Compound, Space group, Case, Theory, Remark, Result, experiment
cubic strontium hexaboride, Pm-3m, -, PBEsol, -, unit-cell edge length a 4.176 Å; calculated density 3.478 g/cm^3; average nearest-neighbour interatomic distance 1.891 Å, "a = 4.198 Å (CaB6 type, 300 K, X-ray diffraction), density = 3.44 g/cm³ (cubic)"
ordered W0.5Mo0.5Se2, -, isolated sheet, r²SCAN, -, electron affinity (EA) 3.89 eV, -
perovskite potassium magnesium hydride, -, -, PBE+D3, -, lowest zone-center optical phonon frequency (negative if imaginary) 174.9 1/cm, -
tetragonal BaAl2ZrO6, P4/mmm, -, HSE06@PBE, -, theoretical minimum direct band gap 4.082 eV, -
BaCaHfTiO6, I-4, at 10 GPa, GLLB-SC, -, m_h* (harmonic average over directions) 1.720 mₑ, -
monoclinic Ga2AlPAs2, Pm, under biaxial strain of -1% in the (001) plane, PBE, -, average electron effective mass 0.17 mₑ, -
tetragonal Fe3Co2Pt7, P-4m2, -, RPBE, doubtful: it includes the strain energy of another functional's geometry, formation energy per atom -0.19 eV per atom, -
monoclinic Al2SiO5, C2/c, -, PBEsol, -, calculated density 3.959 g/cm^3; average nearest-neighbour interatomic distance 1.784 Å; unit-cell edge length a 9.431 Å; lattice parameter b 4.682 Å; cell parameter along the c axis 6.640 Å; lattice parameter β (conventional cell) 112.0 degrees, "Al2SiO5 (andalusite, Pnnm): density = 3.2 g/cm³ (approximate)"
hexagonal ordered Ta0.5Nb0.5Co2, P-6m2, under biaxial strain of -1.6% in the (0001) plane, PET-OMat-S (machine-learned potential), -, strain energy 8.823 meV/atom; mean in-plane stress σ_∥ (positive = tensile) -7.145 GPa, -
rhombohedral BaTiNi2Sb2, R3m, -2% strain applied along the [0001] axis, PBEsol, -, N(E) within ~0.2 eV of E_F 0.362 states/eV per atom; strain energy 2.462 meV/atom, -
tetragonal ordered In0.8Ga0.2Sb, I-4m2, -, LDA, -, formation energy per atom -0.11 eV per atom, -
Pb4Nb2O9, P-3m1, -, PBE0@PBE, -, theoretical band-gap energy 4.27 eV, -
monoclinic ScInGa2O6, Cm, -, MACE-MPA-0 (machine-learned potential), -, K_0 122 GPa, -
trigonal alumina, P3_121, -, vdW-DF-C09, doubtful, m_h* (harmonic average over directions) 3.464 mₑ, -
orthorhombic Hf3CoRu2B3, Amm2, -, PBEsol, "doubtful: the average over energy may be far from the value at the Fermi level itself, and can even change the other way", N(E) within ~0.2 eV of E_F 0.255 states/eV per atom, -
HfTi2Se6, -, "isolated sheet, uniaxially strained in-plane by +2.4%, normal to a shortest lattice vector", PBE, -, workfunction 5.23 eV, -
rhombohedral calcium stannate, R3m, external pressure of 8 GPa, rigid-ion Morse (force field), doubtful, atomic volume 12.4 Å³ per atom, CaSnO3 (Pm-3m) at ambient pressure: volume = 10.97 Å³/atom (diffraction)
Ga5AlP6, C222, -1.2% biaxial strain in the (001) plane, PBEsol, -, static ε_r 12.1, -
rhombohedral TiNb4C2N3, R-3m, -, r²SCAN, -, N(E) within ~0.2 eV of E_F 0.382 states/eV per atom, -
CdZn5S5Se, P3m1, -1% biaxial strain in the (11-20) plane, MACE-MPA-0 (machine-learned potential), -, strain energy 1.527 meV/atom; mean in-plane stress σ_∥ (positive = tensile) -1.124 GPa, -
orthorhombic Pt3Zn3AlSn, Amm2, -, PET-OMAD-S (machine-learned potential), -, Hill shear modulus 24.16 GPa; polycrystalline Young's modulus (Hill) 68.60 GPa, -
SrCaHfAlO6, F-43m, -, PBE, -, atomic volume 12.3 Å³ per atom, -
rhombohedral V3CN2, R32, -, MACE-MPA-0 (machine-learned potential), -, atomic volume 9.1 Å³ per atom, -
NiAg, R-3m, -, PBEsol, -, N(E) within ~0.2 eV of E_F 1.095 states/eV per atom; Fermi-surface average of v_F 3.020 10⁵ m/s; near-E_F spin polarization -57.10 %; max. atomic spin moment m_s 0.369 μ_B, -